DFT results

Compound, Space group, Case, experiment, Method, Atomic volume [Å³/atom]
rhombohedral zinc germanium dinitride (ZnGeN2), R-3m, (0001) in-plane biaxial strain of -1%, unstrained ZnGeN2 (Pna21): volume 11.40 Å³/atom (diffraction), MACE-MPA-0 (machine-learned potential), 9.9
3C-carborundum, F-43m, external pressure of 20 GPa, SiC (F-43m) at ambient pressure: volume 10.35 Å³/atom (diffraction), Tersoff (force field), 9.6
tetragonal CaRh2P2, I4/mmm, -, -, GGA-PBE, 16.0
B2 NiAl, Pm-3m, at 2.5 GPa, NiAl (Pm-3m) at ambient pressure: volume 11.96 Å³/atom (diffraction), GGA-PBEsol, 11.6
cubic Ga4PAs3, P-43m, -, -, DFT-LDA, 21.3
tetragonal Li2ICl, P4/mmm, -, -, r2SCAN meta-GGA, 22.2
NaCl-type barium monotelluride, -, -, volume 42.62 Å³/atom (diffraction), PBE+D3(BJ), 42.2
fluorite-type PtAl2, Fm-3m, +4.5% biaxial strain in the (110) plane, unstrained PtAl2 (Fm-3m): volume 17.20 Å³/atom (diffraction), MEAM (force field), 16.1